Calculated properties

Calculations on ordered W1.5Mo0.5Ru (No. 123) (on the lattice of Nb3MoRu2) with PBEsol yield a density of electronic states g(E) within roughly 0.2 eV on either side of the Fermi level of 1.416 states/eV per atom, a directionally averaged bare plasma frequency of 5.085 eV, a ħω_p,ab of 5.386 eV, a c-axis Drude plasma frequency of 4.420 eV, a ρ0λ averaged over transport directions of 7.483 10⁻¹⁶ Ω m² and an in-plane ρλ product of 6.452 10⁻¹⁶ Ω m².
Calculations on ordered Hg0.25Zn0.75S0.25Te0.75 (No. 160) with HSE06 yield a V/N of 28 Å³ per atom.
With r²SCAN, we obtain for ZnMg5O6 (No. 155) (-0.5% biaxial strain in the (0001) plane) an E_strain of 0.542 meV/atom and a ⟨σ∥⟩ (tension positive) of -1.412 GPa.
With PBEsol, we obtain for InRh2Zn (No. 225) (on the lattice of LiRh2In) (remark: without LO-TO splitting) a maximum zone-center phonon frequency (no LO-TO splitting) of 217 cm⁻¹.
Calculations on MgGeN2 (magnesium germanium nitride) (No. 166) (+3% biaxial strain in the (10-10) plane, other dimensions held) with PET-OMAD-S (machine-learned potential) yield an E_strain of 24.55 meV/atom and a ⟨σ∥⟩ (tension positive) of 12.96 GPa.
With revM06, we obtain for cubic barium fluoride a calculated Eg of 10.3 eV. As measured, BaF2 (Fm-3m) has a band gap of 10.59 eV (fluorite, low temperature).
With PBEsol, we obtain for RbIrTe2 (P63/mmc) a single-crystal elastic constant C13 of 27.67 GPa, a single-crystal elastic constant C33 of 52.67 GPa, a single-crystal elastic constant C44 of 19.91 GPa, a Poisson's ratio (Voigt–Reuss–Hill average) of 0.278, a longitudinal sound speed in the polycrystalline material of 3.252 km s⁻¹ and a transverse elastic wave velocity in the polycrystal of 1.803 km s⁻¹.
With sX-LDA, we obtain for ordered In0.5Al0.25Ga0.25Se (No. 1) (-0.8% biaxial strain in the (001) plane) a calculated Eg of 0.4 eV.
Calculations on Ga3Sb2N (No. 36) with r²SCAN yield a highest Gamma-point phonon wavenumber of the calculated cell of 539.1 cm⁻¹ and an enthalpy of mixing ΔH_mix from the P63mc end members GaN and GaSb of 205.2 meV/atom.
With GW (G0W0@PBEsol), we obtain for Nb2Ba2O7 (No. 12) (-3% uniaxial strain along [010]) a calculated Eg of 5.7 eV.
Calculations on AuHfCl6 (No. 2) with MS0 yield a density of electronic states g(E) within roughly 0.2 eV on either side of the Fermi level of 0.573 states/eV per atom.
Calculations on Mn2La2O3Te2 (No. 139) (-0.8% biaxial strain in the (100) plane) with MACE-MPA-0 (machine-learned potential) yield a V/N of 20 Å³ per atom.
With BEEF-vdW, we obtain for ordered PtS1.5Te0.5 (No. 156) (-1.5% biaxial strain in the (0001) plane) (remark: doubtful: it relaxed to a cell whose proportions differ from the given one's by over 8%) a calculated minimum direct band gap of 0.912 eV.
With SOGGA11, we obtain for Ag2Sb (No. 15) a Debye characteristic temperature from elastic data of 105.4 K.
Calculations on CaGeAs2 (No. 122) with r²SCAN yield an effective mass of electrons of 0.43 m_0.
Calculations on ZnRhPt2 (No. 25) with WC (remark: doubtful: it includes the strain energy of another functional's geometry) yield a ΔHf of -0.2 eV atom⁻¹.
Calculations on CoAlGe (P4/nmm) (+2% biaxial strain in the (110) plane) with LDA yield a density of electronic states g(E) within roughly 0.2 eV on either side of the Fermi level of 0.548 states/eV per atom, a spin polarization near the Fermi level of 6.52 % and a largest on-site spin moment of 0.363 μB.
Calculations on SnK2Se3 (No. 2) with RS-DDH yield a calculated Eg of 3.3 eV.
Calculations on Te2Se (No. 160) (-2.4% biaxial strain in the (0001) plane) with mTASK yield a calculated minimum direct band gap of 1.191 eV.
Calculations on CdAs2 (cadmium diarsenide) (No. 98) (-0.8% uniaxial strain along [001]) with HSE06 yield a mean ε_trans of 0.290 %.
Calculations on Rb2In2PbSn (P4mm) with MACE-MPA-0 (machine-learned potential) yield a Voigt–Reuss–Hill shear modulus of 7.14 GPa, a modulus of elasticity (Hill average) of 18.15 GPa, a single-crystal elastic constant C11 of 22.38 GPa, a single-crystal elastic constant C12 of 10.36 GPa, a single-crystal elastic constant C13 of 8.20 GPa and a single-crystal elastic constant C33 of 21.03 GPa.
With AM05, we obtain for chalcopyrite magnesium silicon phosphide a calculated Eg of 1.2 eV. When MgSiP2 (I-42d) is measured, the band gap is 2.2 eV.
With HSE06+D3(BJ), we obtain for Te2O3F2 (No. 2) (-1% biaxial strain in the (001) plane) (remark: without LO-TO splitting) a maximum zone-center phonon frequency (no LO-TO splitting) of 763 cm⁻¹.
With r²SCAN, we obtain for ordered BeHg0.5Zn0.5S2 (No. 8) a ΔHf of -0.8 eV atom⁻¹.